Calculated properties

hybrid DFT (HSE06) gives rutile-type silicon(IV) oxide a computed E_g of 7.66 eV. In experiments on SiO2 (P42/mnm), the optical gap is 8.75 eV (single crystal, 290 K, optical absorption threshold).
DFT (r2SCAN) predicts that the (40-3) surface of Ge3P5 (C2/m) (remark: may be polar) has a surface energy γ of 0.33 J/m².
DFT (PBEsol) gives PrAg₂Al₃ (P6/mmm, #191) a bulk modulus B_0 of 96 GPa.
strained cells' stresses (r²SCAN) gives AgBi5S8 (C2/m) (temperature: 600, bands: hse06, carriers: holes, doping: 19) a longitudinal elastic modulus (AMSET input) of 66 GPa.
DFT (r2SCAN) predicts that the (101̄4) surface of La₂GaAlO₆ (R3̄, #148) has a surface energy γ of 1.32 J/m².
DFT (r2SCAN) predicts that Ti₂V₂O₉ (C2/c, #15) has a magnetic moment per atom of 0.00 Bohr magnetons per atom.
r²SCAN+rVV10 predicts that Na₂CdSnS₄ (Pmn2₁, #31) has an average volume per atom of 26.5 Å^3/atom.
DFT (r2SCAN) gives CsRbZrTe₃ (P2₁/c, #14) (temperature: 300) a max. principal κ_L (300 K, BTE, r2SCAN) of 0.77 W/(m K), a direction-averaged phonon thermal conductivity of the isotopically pure crystal at room temperature from the Boltzmann transport equation with r2SCAN of 0.42 W/(m K), a four-phonon scattering fraction for heat-carrying modes at room temperature from the Boltzmann transport equation with r2SCAN of 14.8 %, a Λ_50 at room temperature (phonon BTE, r2SCAN) of 2.9 nm, a lattice thermal conductivity along the a axis at room temperature from the Boltzmann transport equation with r2SCAN of 0.30 W/(m K) and a b-axis lattice thermal conductivity at room temperature from the Boltzmann transport equation with r2SCAN of 0.25 W/(m K).
hybrid DFT (HSE06) gives MgNiP₂O₇ (P1, #1) (remark: the magnetic order is undecided) a highest magnetic moment on any atom of 1.74 μB, a μ_0M_s of 0.00 T and a lowest energy among non-FM spin configurations, referenced to FM of -1 meV per magnetic atom.
perturbation theory (r²SCAN) predicts that LiTaSe₂ (R3̄m, #166) (temperature: 300, bands: hse06, carriers: holes, doping: 19) has an electronic relative permittivity ε_el provided to AMSET of 11.8.
r²SCAN+rVV10 predicts that AlSeBr (R3m, #160) has a formation energy of -1.12 eV atom⁻¹.
r²SCAN+rVV10 gives TlBi (P6₃/mmc, #194) a formation energy of 0.00 eV atom⁻¹.